## Cs4Pd2TeSe3 (Pm)
r2SCAN meta-GGA results
bulk modulus B: 25 GPa

## Mn3N2 (manganese(II) nitride) (R-3c), (0001) face, 6.8-Å-thick slab
r²SCAN+rVV10 results
calculated band-gap energy: 0.0 eV

## rutile tin dioxide
rigid-ion Morse (force field) results
atomic volume: 12 Å³/atom
experimental value: volume 11.92 Å³/atom (diffraction)

## NiV2O6 (nickel metavanadate) (Amm2), (010) face, 5.3-Å-thick slab
r2SCAN meta-GGA results
magnetic moment per atom: 0.2 Bohr magnetons per atom

## Fe2Mg (P63/mmc), (10-10) face, 12.4-Å-thick slab
HSE12 results
remark: doubtful: it includes the strain energy of another functional's geometry
γ_surf: 1.2 J/m2

## Pt2IrRuLa8 (P2/m), Ru_{i}×, relative to the pure elements, supercell of 24 atoms
DFT (PBEsol) results
E_f: -0.4 eV

## RhNi2Te6 (P-31m), (11-20) surface, 10.1 Å film
HSE06 hybrid DFT results
remark: doubtful: it includes the strain energy of another functional's geometry
γ_surf: 0.6 J/m2

## GaAlSeS (P3m1), sheet, 1 layer
N12-SX results
remark: doubtful
electron affinity χ: 3.0 eV